Formula & Space group & Theory & Result & experiment \\
\hline
L12-ordered PtFe$_3$ & - & HSE12s & average DOS within approximately ±0.4 eV of the Fermi level 0.678 states/eV per atom; spin polarization near the Fermi level -64.95 %; maximum local spin moment 3.516 Bohr magnetons & ordered moment 2.7 μB (for Fe) \\
In8PAs6Sb & Cm & HSE06 & computed energy gap between occupied and unoccupied states 0.162 eV & - \\